Vashishta (force field) run on 2H-SiC, +1.5% biaxial strain parallel to (0001) finished: volume per atom = 10.4 Å³ per atom [experiment: unstrained SiC (P63mc): volume = 10.34 Å³/atom (diffraction)]
rev-vdW-DF2 run on GeSb2Se2Te2 [Imm2] finished: volume per atom = 30.8 Å³ per atom
PBE run on MgZnSSe [P3m1], +1% biaxial strain in the (0001) plane finished: volume per atom = 23.7 Å³ per atom
PET-OMat-S (machine-learned potential) run on TbCoGa5 [P4/mmm], +1.2% biaxial strain parallel to (100) finished: volume per atom = 17.8 Å³ per atom
PBE run on TaWC [P3m1] finished: volume per atom = 13.3 Å³ per atom
PBEsol run on Mg2SSe [R-3m], +2.4% biaxial strain parallel to (11-20) finished: volume per atom = 19.5 Å³ per atom
PBEsol run on perovskite KMgF3 [Pm-3m] finished: volume per atom = 12.7 Å³ per atom [experiment: volume = 12.70 Å³/atom (diffraction)]
PBEsol run on MnTi2SnO6 [R3], -1% biaxial strain in the (0001) plane finished: volume per atom = 11.2 Å³ per atom